Computed values

Q: What does DFT (r2SCAN) give for TcSn8Pt7S8 [P1, #1]?
A: The volume per atom is 20 A^3/atom.

Q: What does DFT (r2SCAN) give for Cu2BeGeSe4 [I-42m]?
A: The volume per atom is 20 A^3/atom.

Q: What does DFT (r2SCAN) give for TiOF [P4/mmm, #123]?
A: The volume per atom is 11 A^3/atom.

Task: estimate the r²SCAN+rVV10 result for InGeTe2 [R-3m].
Answer: volume per atom 28 A^3/atom

Q: What does DFT (r2SCAN) give for KHo2CuSe4 [Cmcm]?
A: The volume per atom is 25 A^3/atom.
When it is measured, the volume is 25.16 Å³/atom (diffraction).

Task: estimate the DFT (r2SCAN) result for NaInS2 [Pna21].
Answer: volume per atom 27 A^3/atom
In the lab, NaInS2 (R-3m) shows a volume of 20.76 Å³/atom (diffraction).

Task: estimate the r²SCAN+rVV10 result for Cr15Ta16TeO88 [R3m].
Answer: volume per atom 14 A^3/atom

Q: What does r²SCAN+rVV10 give for BiZnK [P-6m2, #187]?
A: The volume per atom is 33 A^3/atom.

Task: estimate the r²SCANh result for Mg4Bi2O9 [P-3c1, #165].
Answer: volume per atom 11 A^3/atom

Q: What does r²SCAN+rVV10 give for SnCdCuAgSe4 [I-4, #82]?
A: The volume per atom is 26 A^3/atom.

Task: estimate the DFT (r2SCAN) result for CuPSe [Pnma].
Answer: volume per atom 19 A^3/atom

Task: estimate the r²SCANh result for ordered Hg0.0625Zn0.9375GeO3 [R3, #146].
Answer: volume per atom 10 A^3/atom